DFT results

Task: estimate the r2SCAN meta-GGA result for zincblende AlSb.
Answer: ν_H 0.258, empirical Vickers hardness estimate 4.884 GPa, longitudinal sound speed in the polycrystalline material 4.868 km/s, isotropic aggregate V_S 2.782 km/s and Debye temperature from elastic constants 297.7 K
As measured, it has a Poisson's ratio of 0.268 (isotropic average of measured elastic constants), a Knoop hardness of 395 kgf/mm² (sphalerite, 25 g load), a longitudinal speed of sound of 4.91 km/s, a transverse speed of sound of 2.84 km/s and a Debye temperature of 292 K (zincblende, 300 K).

Q: What does r2SCAN+SOC give for ThCu₂Sn₂ in P4/nmm, No. 129 (-2% biaxial strain in the (001) plane)?
A: The density of states within about 0.2 eV of the Fermi energy is 0.227 states/eV per atom.

Task: estimate the DFT (PBEsol) result for GeSi₃C₄ in P3m1, No. 156 (+0.75% biaxial strain in the (0001) plane).
Answer: ε_⊥ (normal to the (0001) plane) -0.162 %

Q: What does DFT (PBEsol) give for NaBa₄Bi₃O in I4/mcm, No. 140 (+2% uniaxial strain along [001])?
A: The calculated E_gap is 0.26 eV.

Task: estimate the DFT (PBE) result for WC-type MoP (remark: without LO-TO splitting).
Answer: highest-frequency Γ mode without LO–TO splitting 399 cm⁻¹
As measured, it has a highest zone-centre phonon of 409 cm⁻¹ (single crystal, Raman at room temperature).

Task: estimate the DFT (PBEsol) result for Hf2TiRuN4 in Pmmm.
Answer: density of states within about 0.2 eV of the Fermi energy 0.480 states/eV per atom

Q: What does DFT (PBEsol) give for Si₄C in C2/m, No. 12 (at 9 GPa)?
A: The largest C–ligand distance in the first coordination shell is 1.902 Å and the ΔV/V_0 is -7.182 %.

Task: estimate the PBE+D3(BJ) result for a 2D form of GaAlTe₂ (-0.8% biaxial strain in its plane).
Answer: calculated E_gap 1.82 eV

Q: What does BLYP give for BaCaTi₂O₆ in Fm-3m, No. 225 (on the lattice of BaSrTi2O6)?
A: The harmonic average of the effective mass of holes over crystal directions is 1.167 mₑ.

Task: estimate the DFT (PBEsol) result for MgZnSi₂O₆ in R3, No. 146 (-3.6% uniaxial strain along [11-20]).
Answer: calculated direct band gap 4.736 eV

Q: What does r2SCAN meta-GGA give for MgCdZn₈Se₁₀ in P3m1, No. 156?
A: The V/N is 23.7 Å³/atom.

Task: estimate the r2SCAN meta-GGA result for InGa₃Al₄N₈ in Cm, No. 8 (+1.5% uniaxial strain along [001], other dimensions held).
Answer: harmonic average of the effective mass of holes over crystal directions 0.813 mₑ, strain energy per atom 2.657 meV atom⁻¹ and uniaxial normal stress (compression negative) 5.219 GPa

Q: What does DFT (PBEsol) give for LaTaO4 in P2/c (-0.5% uniaxial strain along [001])?
A: The conduction-band effective mass is 1.58 mₑ.

Q: What does HSE06@PBE give for BaSrZr₂O₆ in Fm-3m, No. 225 (+1.6% biaxial strain in the (111) plane)?
A: The calculated E_gap is 4.92 eV.

Task: estimate the CHGNet 0.3.0 (machine-learned potential) result for cubic SrZrO₃.
Answer: longitudinal sound speed in the polycrystalline material 6.756 km/s, isotropic aggregate V_S 3.505 km/s and Debye temperature from elastic constants 475.8 K

Q: What does MACE-MPA-0 (machine-learned potential) give for Pb2TiSiO6 in P4/mmm (at 7.5 GPa)?
A: The V/N is 11.1 Å³/atom.

Task: estimate the B3LYP+D3(BJ) result for rocksalt LiCl in Fm-3m, No. 225 (+3% biaxial strain in the (110) plane).
Answer: calculated direct band gap 7.982 eV
Experiment gives unstrained LiCl (NaCl structure, Fm-3m) a band gap of 9.5 eV (approximate value).

Task: estimate the DFT (PBE) result for YInGaN3 in C2/m (at 3 GPa).
Answer: harmonic average of the effective mass of holes over crystal directions 0.651 mₑ

Task: estimate the MACE-MPA-0 (machine-learned potential) result for Zn2Ga3AlO8 in R-3m (-1.5% biaxial strain in the (0001) plane).
Answer: strain energy per atom 5.335 meV atom⁻¹ and half-trace of the in-plane stress tensor (compression negative) -5.523 GPa

Task: estimate the DFT (PBEsol) result for Zr₄S₅Se₃ in Cm, No. 8 (on the lattice of Sn4S5Se3).
Answer: average nearest-neighbor distance 2.588 Å and mean distance between the zirconium site and the 6 closest atoms 2.608 Å

Q: What does DFT (PBEsol) give for MoNi4 in I4/m?
A: The formation energy per atom is -0.11 eV/atom.

Task: estimate the DFT (PBE) result for CoPtF₄ in Cmmm, No. 65 (on the lattice of CoNiF4) (remark: doubtful: the run may have ended in a false, metastable or unconverged electronic or spin state).
Answer: magnetic moment 0.17 μ_B/atom

Task: estimate the DFT (PBE) result for Co₂NiCu in P-6m2, No. 187.
Answer: calculated E_gap 0.00 eV

Q: What does SCAN give for ScTaInC in P3m1, No. 156 (P3m1 order with 17% unlike pairs) (remark: doubtful: it includes the strain energy of another functional's geometry)?
A: The E − E(P-6m2 order, 33% unlike pairs) is 40.44 meV atom⁻¹.